Calculated properties

According to r2SCAN meta-GGA, rhombohedral Lu$_{2}$RuNi$_{3}$ (R$\bar{3}$m, no. 166) has a cell volume per atom of 15 Å³/atom.
At the rVV10 level, trigonal BiTeF (P3m1, no. 156) (uniaxial [11$\bar{2}$0] strain of +1.6%) shows a cell volume per atom of 26 Å³/atom.
According to r2SCAN meta-GGA, monoclinic Li$_{2}$ScYSe$_{4}$ (P2/m, no. 10) has a cell volume per atom of 22 Å³/atom.
At the SevenNet-0 (machine-learned potential) level, tetragonal BaSrCuO$_{2}$Se (I4/mmm, no. 139) shows a cell volume per atom of 20 Å³/atom.
According to r2SCAN+rVV10+SOC, monoclinic OsAsSe (P2$_{1}$/c, no. 14) has a cell volume per atom of 18 Å³/atom.
According to mBEEF, monoclinic CuAgAl$_{2}$Br$_{8}$ (C2, no. 5) has a cell volume per atom of 33 Å³/atom.
According to GGA-PBEsol, rhombohedral In$_{2}$Al$_{2}$As$_{3}$P (R3m, no. 160) has a cell volume per atom of 25 Å³/atom.
At the GGA-PBEsol level, RuW2AlN4 (P3m1) shows a cell volume per atom of 11 Å³/atom.
At the HSE06 hybrid DFT level, cubic NaCdIrH$_{6}$ (F$\bar{4}$3m, no. 216) shows a cell volume per atom of 9 Å³/atom.
At the r2SCAN+rVV10 level, tetragonal WCu$_{2}$Ni (P4/mmm, no. 123) shows a cell volume per atom of 12 Å³/atom.
At the rVV10 level, trigonal ZrSn$_{2}$S$_{3}$Se$_{3}$ (P3m1, no. 156) (uniaxial [11$\bar{2}$0] strain of -0.75%) shows a cell volume per atom of 25 Å³/atom.
At the rVV10 level, TeCl3 (Cm) (at 2 GPa) shows a cell volume per atom of 27 Å³/atom.
According to rigid-ion Morse (force field), Mg2ZnO3 (I4/mmm) (at 4 GPa) has a cell volume per atom of 9 Å³/atom.
At the r2SCAN meta-GGA level, tetragonal AgCu$_{2}$InS$_{4}$ (I$\bar{4}$2m, no. 121) shows a cell volume per atom of 21 Å³/atom.
In the lab, IrPb (P63/mmc) shows a volume of 19.21 Å³/atom (diffraction). At the HSE06 hybrid DFT level, hexagonal IrPb (P6$_{3}$/mmc, no. 194) shows a cell volume per atom of 21 Å³/atom.
At the MACE-MPA-0 (machine-learned potential) level, rhombohedral Ti$_{2}$Pt$_{2}$GeSi (R3m, no. 160) shows a cell volume per atom of 18 Å³/atom.
In experiments on ZnSiO3 (C2/c), the volume is 11.05 Å³/atom (diffraction). At the rigid-ion Morse (force field) level, ilmenite-type ZnSiO3 (R-3) shows a cell volume per atom of 9 Å³/atom.
At the DFT-LDA level, trigonal Ga$_{2}$AsSb (P3m1, no. 156) shows a cell volume per atom of 25 Å³/atom.
According to DFT-LDA, orthorhombic ZrTaSi (Imma, no. 74) has a cell volume per atom of 17 Å³/atom.
According to OFR2, trigonal Nb$_{2}$TiSiC$_{4}$ (P3m1, no. 156) has a cell volume per atom of 13 Å³/atom.
According to PET-MAD-S 1.6 (machine-learned potential), cubic FrCsAgGaCl$_{6}$ (F$\bar{4}$3m, no. 216) has a cell volume per atom of 27 Å³/atom.
At the HISS level, Mg2RuInGa2 (C2/m) shows a cell volume per atom of 18 Å³/atom.
At the vdW-DF3-opt2 level, monoclinic ZrNbSe$_{4}$ (P2/m, no. 10) shows a cell volume per atom of 23 Å³/atom.
According to r2SCAN+D4, LiBiS2 (R-3m) has a cell volume per atom of 28 Å³/atom.